First-principles data

[GGA-PBEsol] Be2Zn3S4Se in I-4m2 (remark: without LO-TO splitting): highest zone-center phonon frequency = 590 cm-1
[GGA-PBEsol] TaSi₃CGe₃ in Pmm2 (remark: without LO-TO splitting): highest zone-center phonon frequency = 631 cm-1
[HSE] chalcopyrite ZnSnP2 in I-42d, +0.8% uniaxial strain along [001] (remark: without LO-TO splitting): highest zone-center phonon frequency = 359 cm-1
[SevenNet-l3i5 (machine-learned potential)] ilmenite NiTiO₃ in R3̄, uniaxial strain ε = -1.5% along [0001] (remark: not the ground state; without LO-TO splitting): highest zone-center phonon frequency = 661 cm-1; vs experiment: unstrained NiTiO3 (R-3): highest zone-centre phonon = 705 cm⁻¹ (powder, Raman spectroscopy)
[HSE] ordered W₀.₅Mo₀.₅O₃ in R3m, uniaxial strain ε = +2% along [0001] (remark: without LO-TO splitting): highest zone-center phonon frequency = 1086 cm-1
[AM05] InSn in P4/mmm (remark: without LO-TO splitting): highest zone-center phonon frequency = 94 cm-1
[PET-MAD-S 1.6 (machine-learned potential)] Ga₂At₃ in I4₁/amd (remark: without LO-TO splitting): highest zone-center phonon frequency = 122 cm-1
[HSE] CsPbCO3F in P-6m2, +1.5% biaxial strain in the (0001) plane (remark: without LO-TO splitting): highest zone-center phonon frequency = 1458 cm-1; vs experiment: unstrained CsPbCO3F (P-6m2): highest zone-centre phonon = 1407 cm⁻¹ (vibrational spectroscopy)
[PET-OMat-S+D3(BJ) (machine-learned potential)] NS2 in Im-3 (remark: without LO-TO splitting): highest zone-center phonon frequency = 1236 cm-1
[HSE] La₂YGa in P4/mmm (remark: without LO-TO splitting): highest zone-center phonon frequency = 168 cm-1
[GGA-PBEsol] SiO₂ in C222₁, +3.6% shear, axes [100] and [010] (remark: without LO-TO splitting): highest zone-center phonon frequency = 1231 cm-1; vs experiment: unstrained SiO2 (P42/mnm): highest zone-centre phonon = 966.2 cm⁻¹ (Raman)
[GGA-PBEsol] CdZn₄Se₂Te₃ in R3m (remark: without LO-TO splitting): highest zone-center phonon frequency = 223 cm-1
[r2SCAN+D3(BJ)] InGaS2Se in Cmc21, -2.25% uniaxial strain along [010] (remark: without LO-TO splitting): highest zone-center phonon frequency = 388 cm-1
[PET-OMAD-S (machine-learned potential)] CaCdCu₄O₆ in Pmm2, -1.5% isotropic strain within the (100) plane (remark: without LO-TO splitting): highest zone-center phonon frequency = 616 cm-1
[r²SCAN] Sr₂Zn₃CdO₆ in C2, fixed Ba₂Zn₃CdO₆ cell (remark: without LO-TO splitting): highest zone-center phonon frequency = 585 cm-1
[GGA-PBEsol] SrGaAlS₄ in P4/nbm (remark: without LO-TO splitting): highest zone-center phonon frequency = 479 cm-1
[r²SCAN] rock-salt VC in Fm-3m, +3.38% shear strain between [110] and [001] (remark: without LO-TO splitting): highest zone-center phonon frequency = 533 cm-1
[MACE-MPA-0 (machine-learned potential)] VCo₃Ga₄ in P4/mmm (remark: without LO-TO splitting): highest zone-center phonon frequency = 233 cm-1
[optB88-vdW] RbGeSbBr₆ in P312 (remark: doubtful: it relaxed to a cell whose proportions differ from the given one's by over 8%; without LO-TO splitting): highest zone-center phonon frequency = 180 cm-1
[r²SCAN] Rb₂TeO₄ in I4̄2m (remark: without LO-TO splitting): highest zone-center phonon frequency = 794 cm-1
[SevenNet-0 (machine-learned potential)] TiNiCuSi₂ in I4̄m2, fixed ZrNiCuSi₂ cell (remark: without LO-TO splitting): highest zone-center phonon frequency = 529 cm-1
[r²SCAN] WCu3 in Pm-3m, on the lattice of WRu3 (remark: without LO-TO splitting): highest zone-center phonon frequency = 152 cm-1
[GGA-PBEsol] Sc₂ZnAl₃ in P6₃/mmc (remark: without LO-TO splitting): highest zone-center phonon frequency = 445 cm-1
[GGA-PBEsol] Ga₂CS in P4̄m2 (remark: doubtful: two programs disagree under PBEsol; without LO-TO splitting): highest zone-center phonon frequency = 640 cm-1
[PET-OMat-S (machine-learned potential)] W₃N in P6₃22 (remark: without LO-TO splitting): highest zone-center phonon frequency = 557 cm-1
[GGA-PBEsol] InAl2As2Sb in Pm (remark: without LO-TO splitting): highest zone-center phonon frequency = 348 cm-1
[GGA-PBEsol] gamma′-TaCo₃ (remark: without LO-TO splitting): highest zone-center phonon frequency = 266 cm-1
[MACE-MPA-0+D3(BJ) (machine-learned potential)] K₂CuIrH₆ in P3̄m1, -0.5% isotropic strain within the (0001) plane (remark: without LO-TO splitting): highest zone-center phonon frequency = 1904 cm-1
[HSE] BaAg2Sn2 in I4/mmm, -1.5% biaxial strain in the (100) plane (remark: without LO-TO splitting): highest zone-center phonon frequency = 168 cm-1
[r²SCAN] HfV2WO10 in P4 (remark: without LO-TO splitting): highest zone-center phonon frequency = 1001 cm-1
[DFT-LDA] GeSb2Se2Te2 in R-3m (remark: without LO-TO splitting): highest zone-center phonon frequency = 178 cm-1
[r²SCAN] ordered VW₀.₅Mo₀.₅ in Fm3̄m, under 3 GPa (remark: without LO-TO splitting): highest zone-center phonon frequency = 299 cm-1